Calculations on Ti₄B₅O (Cmcm, #63) with r2SCAN yield a mean atomic volume of 9.1 Å³ per atom.

Calculations on KMoF₅ (P4/mmm, #123) with PBE yield a mean atomic volume of 18.8 Å³ per atom.

Calculations on KTiCl₃ (C2/c, #15) with r²SCAN+U+rVV10 yield a mean atomic volume of 25.4 Å³ per atom.

Calculations on TlCdVO₄ (R3, #146) with r2SCAN yield a mean atomic volume of 19.1 Å³ per atom.

Calculations on As (Im-3m) with r²SCAN+rVV10 yield a mean atomic volume of 18.6 Å³ per atom. When As (R-3m) is measured, the volume is 21.33 Å³/atom (78 K, diffraction).

With r²SCAN+rVV10, we obtain for SrSnI4 (C2/m) a mean atomic volume of 43.0 Å³ per atom.

Calculations on NaTl₃Be₂F₈ (P3̄m1, #164) with r²SCAN+rVV10 yield a mean atomic volume of 14.7 Å³ per atom.

Calculations on β-diplatinum silicide with r2SCAN yield a mean atomic volume of 14.6 Å³ per atom. As measured, Pt2Si (I4/mmm) has a volume of 15.49 Å³/atom (diffraction).

Calculations on potassium tetrafluoroborate (I4₁/a, #88) with r²SCAN0 yield a mean atomic volume of 13.2 Å³ per atom. In the lab, KBF4 (Pnma) shows a volume of 13.90 Å³/atom (diffraction).

Calculations on LaAl2Ge2 (I4/mmm) with r2SCAN yield a mean atomic volume of 20.6 Å³ per atom. Experimentally, LaAl2Ge2 (P-3m1) has a volume of 22.43 Å³/atom (diffraction).

With PBEsol, we obtain for K₂Ba₂W₃O₁₂ (P1, #1) a mean atomic volume of 20.3 Å³ per atom.

With PBE, we obtain for MgBeC (F4̄3m, #216) a mean atomic volume of 10.1 Å³ per atom.

With r²SCAN0, we obtain for Si₂O₃(SO₄) (C2, #5) a mean atomic volume of 12.9 Å³ per atom.

Calculations on LiMn₂Ga₂As₄ (C2, #5) with r2SCAN yield a mean atomic volume of 21.6 Å³ per atom.

With r2SCAN, we obtain for LiNiPO4 (Cmcm) a mean atomic volume of 9.5 Å³ per atom. Experimentally, LiNiPO4 (Pnma) has a volume of 9.81 Å³/atom (diffraction).

With r2SCAN, we obtain for RbTlCl₄ (I4₁/a, #88) a mean atomic volume of 33.3 Å³ per atom.